Simulation summary

Compound  Symmetry  Theory  Result  measured
PbSi4C5  R3m  DFT-PBE  mass density 5.277 g/cm^3; nearest-neighbor distance averaged over all atoms 1.915 Å; lattice parameter a 3.215 Å; c lattice constant 40.04 Å; average nearest-neighbor distance at the 4-coordinate Pb site 2.187 Å  -
BiFGaIn  P6_3mc, No. 186  PBE+D3(BJ)  mass density 6.147 g/cm^3; nearest-neighbor distance averaged over all atoms 2.620 Å; lattice parameter a 4.393 Å; c lattice constant 13.34 Å; average nearest-neighbor distance at the 3-coordinate F site 2.537 Å  -
TiGe  F-43m  DFT (LDA)  mass density 4.331 g/cm^3; nearest-neighbor distance averaged over all atoms 2.466 Å; lattice parameter a 5.696 Å; average nearest-neighbor distance at the 4-coordinate Ti site 2.466 Å  TiGe (orthorhombic, Pmm2): density 5.86 g/cm³
MgO6Sr2W  Fm-3m, No. 225  DFT-PBE  mass density 6.251 g/cm^3; nearest-neighbor distance averaged over all atoms 2.122 Å; lattice parameter a 7.986 Å; average nearest-neighbor distance at the 6-coordinate W site 1.929 Å  -
SSe3SnZr  P3m1, No. 156  PBE+D3(BJ)  mass density 5.426 g/cm^3; nearest-neighbor distance averaged over all atoms 2.661 Å; lattice parameter a 3.759 Å; c lattice constant 11.98 Å; average nearest-neighbor distance at the 6-coordinate Zr site 2.638 Å  -
beta-SiZr  -  DFT-r2SCAN  mass density 5.623 g/cm^3; nearest-neighbor distance averaged over all atoms 2.591 Å; lattice parameter a 3.773 Å; lattice parameter b 9.945 Å; c lattice constant 3.756 Å; minimum nearest-neighbour distance for Zr 2.744 Å  a = 3.752, b = 9.9, c = 3.749 Å (powder, Debye-Scherrer X-ray diffraction, on the paper's own axes); SiZr (B27 orthorhombic, Pnma): density 5.56 g/cm³
HfO6Sr2Ti  Pmm2, No. 25  DFT-PBEsol  mass density 6.338 g/cm^3; nearest-neighbor distance averaged over all atoms 2.087 Å; lattice parameter a 4.022 Å; lattice parameter b 7.947 Å  -
spinel O4SnZn2  Fd-3m, No. 227  DFT-PBEsol  mass density 6.474 g/cm^3; nearest-neighbor distance averaged over all atoms 2.012 Å; lattice parameter a 8.632 Å; average nearest-neighbor distance at the 6-coordinate Zn site 2.097 Å  density 6.393 g/cm³ (spinel, X-ray density), a = 8.665 Å (spinel)